DFT results

- C [Fd-3m], neutral C vacancy, 54-atom cell, from the pure elements: r2SCAN E$_{form}$ 6.4 eV; vs experiment: C (graphite, P63/mmc): vacancy formation energy = 7 eV (experimental estimate)
- Pt3NiAl6 [P3m1], Pd substituting for Pt (site 2 of 3), 1 in 9: PBEsol substitution energy 0.5 eV
- fluorite-type Al2Cu [Fm-3m], (110) surface, 4.1 Å film: PBEsol (remark: doubtful) average DOS within approximately ±0.2 eV of the Fermi level 0.424 states/eV per atom
- Ti3O2 [R-3c]: PBEsol formation energy -2.2 eV per atom
- SnPbGe2Se4 [P4/mmm]: HSE03 calculated bandgap 0.0 eV
- HfO$_{2}$ [No. 18]: PET-MAD-S 1.6 (machine-learned potential) V/N 11 Å3/atom; vs experiment: HfO2 (P21/c): volume = 11.53 Å³/atom (diffraction)
- AuCuAl4 [Cmme]: r2SCAN (remark: doubtful) average DOS within approximately ±0.4 eV of the Fermi level 0.313 states/eV per atom
- CsTlI2(10-10) [P-3m1], 4.5 Å thick layer: PBEsol (remark: doubtful: it includes the strain energy of another functional's geometry) γ$_{surf}$ 0.1 J/m2
- Cd$_{2}$HgS$_{2}$Se [No. 156], (11$\bar{2}$0)-oriented surface, 4.2 Å film: PBE+D3 (remark: doubtful: it includes the strain energy of another functional's geometry) γ$_{surf}$ 0.4 J/m2
- MoPt2-type Pt$_{2}$V, (001)-oriented surface, 16.9 Å film: PET-OMAD-S (machine-learned potential) γ$_{surf}$ 2.3 J/m2
- wurtzite MgO: LDA calculated bandgap 3.4 eV; vs experiment: MgO (rock salt, Fm-3m): band gap = 7.83 eV
- ordered Sc$_{0.5}$In$_{0.5}$N [No. 123]: AM05 (remark: doubtful: it includes the strain energy of another functional's geometry) excess enthalpy over a mechanical mixture of Fm$\bar{3}$m ScN and Fm$\bar{3}$m InN 75.49 meV/atom
- alpha-GaN, (10$\bar{1}$0)-oriented surface, 11.0 Å film: LDA (remark: doubtful: it includes the strain energy of another functional's geometry) γ$_{surf}$ 1.9 J/m2
- Bi$_{3}$SbTe$_{6}$, neutral bismuth monovacancy (V$_{\mathrm{Bi}}$) (site 1 of 3) in a sheet, 20-atom cell: PBEsol+D3 WF 4.6 eV
- BiSbSeTe$_{2}$ [No. 10], iodine atom occupying a tellurium lattice site (I$_{\mathrm{Te}}$) (next to 2 Bi and 1 Sb), 25% I: LDA calculated occupied-unoccupied gap 0.000 eV
- monoclinic Cr$_{5}$Te$_{8}$ [No. 12]: PBE net magnetic moment μ 1.1 μ_B/atom; vs experiment: CrTe1.6 (alloy, C2/m): saturation moment per atom = 0.9231 μB (saturation magnetization)
- RuWAl [No. 156]: PBE V/N 15 Å3/atom
- ordered AlP$_{0.5}$Sb$_{0.5}$ [No. 160], (11$\bar{2}$0)-oriented surface, 6.2 Å film: WC calculated bandgap 0.0 eV
- ordered PdSbTe$_{0.5}$Se$_{0.5}$ [No. 4]: PBE (remark: doubtful: it includes the strain energy of another functional's geometry) formation energy -0.3 eV per atom
- Zn2InAlGa2O8 [Cm]: PBE formation energy -1.9 eV per atom
- Ni4Co3Pt [P4/mmm], Cu substituting for Ni (next to 4 Co, 4 Ni and 4 Pt), 12.5% Cu: PBEsol average DOS within approximately ±0.4 eV of the Fermi level 1.250 states/eV per atom, spin polarization near the Fermi level -62.78 %, cell spin magnetic moment 15.03 Bohr magnetons, largest atomic spin magnetic moment 1.728 Bohr magnetons
- ordered In$_{0.8}$Al$_{0.2}$P$_{0.6}$Sb$_{0.3}$As$_{0.1}$ [No. 6]: LDA average distance from As to its 4 nearest neighbors 2.550 angstrom, average distance from Sb to its 4 nearest neighbors 2.714 angstrom
- WSrBa$_{2}$O$_{6}$ [No. 148], neutral tungsten on the barium site (W$_{\mathrm{Ba}}$), 30-atom cell: BLYP cell spin magnetic moment 2 Bohr magnetons, largest atomic spin magnetic moment 1.357 Bohr magnetons
- YAuZn4 [P6/mmm], (11-20) surface, 6.6 Å film: PBEsol (remark: doubtful) average DOS within approximately ±0.2 eV of the Fermi level 0.632 states/eV per atom
- LaSH [No. 129], (100)-oriented surface, 8.1 Å film: r2SCAN ionisation energy 4.3 eV
- Pb$_{3}$Sn$_{3}$Ge$_{6}$Si$_{8}$ [No. 6]: PBE calculated density 5.088 g/cm^3, nearest-neighbor distance averaged over all atoms 2.522 angstrom, unit-cell edge length a 7.303 angstrom, length of lattice vector b 4.246 angstrom, c-axis lattice parameter 17.41 angstrom, β (conventional cell) 97.87 °
- ordered NaTa$_{0.5}$Nb$_{0.5}$O$_{3}$ [No. 225]: MACE-MPA-0 (machine-learned potential) formation energy -2.7 eV per atom
- ordered Hf$_{0.6}$Ti$_{0.4}$N [No. 166], neutral hafnium monovacancy (V$_{\mathrm{Hf}}$) (site 2 of 2), 40-atom cell: r2SCAN+SOC average DOS within approximately ±0.4 eV of the Fermi level 0.336 states/eV per atom
- SnCu$_{2}$Mg$_{2}$Sb [No. 31], (100)-oriented surface, 8.7 Å film: r2SCAN average DOS within approximately ±0.2 eV of the Fermi level 0.361 states/eV per atom
- 3R-TaS$_{2}$ [No. 160], free-standing 2D crystal, 1 layer: r2SCAN+D3(BJ) average DOS within approximately ±0.2 eV of the Fermi level 0.758 states/eV per atom
- Sc2H3F3 [R32], O substituting for F, 1 in 12: PBE substitution energy 2.6 eV
- ordered AlP$_{0.25}$As$_{0.75}$ [No. 8], (010)-oriented surface, 4.0 Å film: PET-OMat-S+D3(BJ) (machine-learned potential) γ$_{surf}$ 0.8 J/m2